Computed values

compound	space group	system	experimental value	method	result
HgCrF$_{6}$	#148	-	a = 5.128, c = 14.265 Å	DFT-r2SCAN	a 5.070 Å; c-axis lattice parameter 14.32 Å; density 5.729 g/cm3; nearest-neighbor distance averaged over all atoms 1.894 Å
thortveitite-type Cu$_{2}$As$_{2}$O$_{7}$	-	-1.6% uniaxial strain parallel to [001]	unstrained Cu2As2O7 (monoclinic): density = 4.67 g/cm³	DFT-r2SCAN	a 7.198 Å; b 8.290 Å; c-axis lattice parameter 4.827 Å; density 4.786 g/cm3; nearest-neighbor distance averaged over all atoms 1.728 Å; d$_{min}$(Cu–first shell) 1.921 Å
Sr2ScTaO6	P4/mmm	-	-	DFT-r2SCAN	a 4.045 Å; c-axis lattice parameter 8.174 Å; density 6.173 g/cm3; nearest-neighbor distance averaged over all atoms 2.136 Å; d$_{min}$(Ta–first shell) 1.941 Å; longest Ta bond length in the first coordination shell 2.022 Å
C10H6Cl2N2O4	P-1	-2% biaxial strain in the (001) plane	C10H6Cl2N2O4 (P-1): a = 4.782, b = 5.826, c = 10.702 Å (single crystal, 150 K, single-crystal X-ray diffraction, on the paper's own axes)	r²SCAN+D3(BJ)	a 4.629 Å; b 5.730 Å; c-axis lattice parameter 10.59 Å; density 1.792 g/cm3; nearest-neighbor distance averaged over all atoms 1.212 Å; d$_{min}$(Cl–first shell) 1.720 Å
Nb$_{4}$Ru$_{4}$CN$_{3}$	#107	-	-	DFT-r2SCAN	a 4.295 Å; c-axis lattice parameter 15.66 Å; density 9.541 g/cm3; nearest-neighbor distance averaged over all atoms 2.092 Å
Li2Ba2SbBi	P-6m2	-	-	DFT-HSE06	a 4.949 Å; c-axis lattice parameter 9.195 Å; density 5.272 g/cm3; nearest-neighbor distance averaged over all atoms 3.122 Å; d$_{min}$(Ba–first shell) 3.651 Å; longest Ba bond length in the first coordination shell 3.684 Å
C8H6S2	P21/c	-	a = 7.734, b = 5.729, c = 8.933 Å (single crystal, 133 K, single-crystal X-ray diffraction, on the paper's own axes)	r²SCAN+D3(BJ)	a 8.311 Å; b 5.798 Å; c-axis lattice parameter 8.009 Å; density 1.509 g/cm3; nearest-neighbor distance averaged over all atoms 1.197 Å; conventional unit cell angle β 108.5 deg
SrHgGeSe$_{4}$	#40	-	a = 10.838, b = 10.746, c = 6.638 Å (293 K, X-ray diffraction, on the paper's own axes), density = 5.814 g/cm³ (orthorhombic, 153 K, calculated from the unit cell)	DFT-r2SCAN	a 10.95 Å; b 10.86 Å; c-axis lattice parameter 6.721 Å; density 5.624 g/cm3; nearest-neighbor distance averaged over all atoms 2.512 Å